Calculated properties

Compound	Space group	Case	measured	Functional	Remark	Result
platinum gold chromium oxide PtAu<sub>2</sub>CrO<sub>6</sub>	P2/m	-	-	r2SCAN+U	-	calculated energy band gap 0.0 eV
Ga<sub>2</sub>ORuS<sub>2</sub>	I4/mmm	-	-	r2SCAN+rVV10	-	formation enthalpy -0.7 eV/atom
ruthenium vanadium oxide Ru<sub>2</sub>VO<sub>6</sub>	Pnnm	-	-	r2SCAN+U	-	formation enthalpy -1.7 eV/atom
silver cadmium indium sulfide AgCd<sub>2</sub>InS<sub>4</sub>	Pmn2<sub>1</sub>	-	-	HSE06 hybrid DFT	-	calculated energy band gap 1.9 eV
magnesium vanadium nitride MgVN<sub>2</sub>	R-3m	non-spin-polarized	-	r2SCAN meta-GGA	-	formation enthalpy -1.1 eV/atom
Ba5Ta4O15	P-3m1	(0001) surface	-	r2SCAN meta-GGA	-	surface formation energy 0.7 J/m^2
sodium vanadium oxide Na<sub>3</sub>V<sub>5</sub>O<sub>12</sub>	P-1	-	-	r2SCAN+U	-	max. atomic moment 1.47 μB; net magnetization 0.20 T; lowest energy among non-FM spin configurations, referenced to FM 1 meV per magnetic atom
cesium copper iron selenide CsCuFe<sub>2</sub>Se<sub>4</sub>	P2	-	-	r2SCAN meta-GGA	-	formation enthalpy -0.7 eV/atom
Ba<sub>2</sub>KNb<sub>2</sub>O<sub>9</sub>Ru	P6<sub>3</sub>/mmc	-	-	r2SCAN meta-GGA	-	volume per atom 13 Å³/atom
manganese germanide MnGe	P2<sub>1</sub>3	double counting: fixed, bands: r2scan, kelvin: 600	MnGe (P213): band gap = 0 eV (a metal, no gap)	r2SCAN+DMFT at 600 K with a fixed double counting, paramagnetic	-	gap in the paramagnetic DMFT spectral function 0.0 eV; largest dynamically screened local magnetic moment along a single axis in the paramagnetic phase (DMFT) 1.07 μB; largest equal-time local moment along one axis in DMFT 2.20 μB
YCF7	P-3	-	-	r2SCAN+rVV10	-	formation enthalpy -3.1 eV/atom
copper vanadium sulfide Cu<sub>3</sub>VS<sub>3</sub>	Cmm2	-	-	r2SCAN+rVV10	-	formation enthalpy -0.6 eV/atom
lanthanum molybdenum oxide La<sub>2</sub>MoO<sub>6</sub>	I-42m	(103) facet	-	r2SCAN meta-GGA	-	surface formation energy 0.6 J/m^2
niobium vanadium arsenide NbV<sub>2</sub>As<sub>3</sub>	P-6m2	double counting: fixed, kelvin: 600	-	PBEsol+DMFT at 600 K with a fixed double counting, paramagnetic	-	gap in the paramagnetic DMFT spectral function 0.0 eV; correlation-induced mass enhancement calculated with DMFT 2.70; DMFT-calculated electronic heat capacity coefficient per f.u. 32.7 mJ/(mol K²); largest dynamically screened local magnetic moment along a single axis in the paramagnetic phase (DMFT) 1.20 μB; largest equal-time local moment along one axis in DMFT 2.20 μB
lead tin oxide Pb<sub>5</sub>SnO<sub>8</sub>	P2<sub>1</sub>2<sub>1</sub>2	-	-	AMSET (on r2SCAN's bands)	-	electron mobility (μ<sub>e</sub>) of the cell's absorber 39.6 cm² V⁻¹ s⁻¹; hole mobility (μ<sub>h</sub>) of the cell's absorber 6.4 cm² V⁻¹ s⁻¹
O<sub>24</sub>Sb<sub>7</sub>Y<sub>9</sub>	R3m	-	-	r2SCAN meta-GGA	-	calculated density 5.46 g/cm3; formation energy with respect to competing phases 42 meV per atom; energy of cohesion 5.90 eV/atom
CaZnSn<sub>2</sub> intermetallic	P3m1	-	-	r2SCAN meta-GGA	-	calculated density 5.35 g/cm3; formation energy with respect to competing phases 9 meV per atom; energy of cohesion 2.95 eV/atom; density of states at the Fermi level 0.10 per eV per atom
B<sub>2</sub>BaO<sub>4</sub>	R3c	-	density = 3.85 g/cm³ (β, 298 K)	r2SCAN meta-GGA	-	calculated density 3.83 g/cm3; formation energy with respect to competing phases 8 meV per atom; energy of cohesion 6.58 eV/atom
Al2Te3	P21/m	-	Al2Te3 (phase not stated): formation enthalpy = -78 kcal/mol (298 K, combustion microbomb calorimetry)	r2SCAN+rVV10	-	formation enthalpy -0.5 eV/atom
Cu2GaGe	P-3m1	-	-	r2SCAN meta-GGA	-	magnetic moment 0.0 Bohr magnetons per atom
strontium chromium silicide SrCr<sub>3</sub>Si	Pmma	-	-	r2SCAN meta-GGA	-	magnetic moment 0.0 Bohr magnetons per atom
La2GeTe4	Cc	-	-	r2SCAN+rVV10	-	formation enthalpy -1.3 eV/atom
Ti3PtP2	Pnma	-	-	r2SCAN+rVV10	-	formation enthalpy -1.2 eV/atom
BiRuO3	Cc	-	-	r2SCAN meta-GGA	-	volume per atom 12 Å³/atom
O<sub>4</sub>Sr<sub>2</sub>	C2/m	-	SrO2 (I4/mmm): formation enthalpy = -633.4 kJ/mol (298 K)	r2SCAN meta-GGA	-	formation enthalpy -1.9 eV/atom
Y2MgO4	Fd-3m	-	-	r2SCAN meta-GGA	-	magnetic moment 0.0 Bohr magnetons per atom
In	I4<sub>1</sub>/amd	-	-	r2SCAN meta-GGA	-	magnetic moment 0.0 Bohr magnetons per atom
yttrium oxide Y<sub>4</sub>O<sub>5</sub>	C2	-	-	r2SCAN meta-GGA	-	calculated density 4.80 g/cm3; energy of cohesion 6.94 eV/atom
titanium carbide Ti<sub>4</sub>C	C2/m	-	-	r2SCAN meta-GGA	the magnetic order is undecided	magnetic moment 0.0 Bohr magnetons per atom
Co<sub>2</sub>GeO<sub>6</sub>Sr	Cmcm	non-spin-polarized	-	r2SCAN+U	-	volume per atom 12 Å³/atom
Cu2InGaS4	I-42m	-	-	HSE06 hybrid DFT	-	calculated minimum direct band gap 1.43 eV
GdZrO4	P-1	-	-	r2SCAN meta-GGA	-	calculated density 6.88 g/cm3; formation energy with respect to competing phases 97 meV per atom; energy of cohesion 6.87 eV/atom